Computed values

HSE06 hybrid DFT gives ordered Ba0.75Sr0.25Po (Cmmm, #65) a theoretical least direct gap of 2.07 eV, a theoretical band gap with spin-orbit coupling of 1.26 eV and a theoretical least direct gap with spin-orbit coupling of 1.26 eV.
In the lab, BaCuScS3 (Cmcm) shows a band gap of 2.06 eV (powder, diffuse reflection spectroscopy) and an optical gap of 2.06 eV (at an unstated temperature, by diffuse reflectance, on a powder). HSE06 hybrid DFT gives BaCuScS3 (Cmcm, #63) a theoretical least direct gap of 1.99 eV and a theoretical band gap with spin-orbit coupling of 1.77 eV.
HSE06 hybrid DFT predicts that AgMgNiF6 (C2/c, #15) has a theoretical least direct gap of 2.09 eV.
r2SCAN meta-GGA predicts that Ca2HgO2Cl2 (C2/m, #12) has a theoretical least direct gap of 4.05 eV and a theoretical band gap with spin-orbit coupling of 3.83 eV.